Calculated properties

Q: What does HSE06+D3(BJ) give for AuHS (space group No. 39)?
A: The average volume per atom is 17 A^3/atom.

Task: estimate the HISS result for Pb5S2Se2Te (space group No. 160) (+2% [0001] uniaxial strain).
Answer: average volume per atom 29 A^3/atom

Q: What does WC give for KO3Cl phase II (space group No. 160)?
A: The average volume per atom is 16 A^3/atom.
Measurements on KO3Cl (P21/m) find a volume of 17.05 Å³/atom (diffraction).

Task: estimate the HSE result for SnCu2Y2 (space group No. 65).
Answer: average volume per atom 21 A^3/atom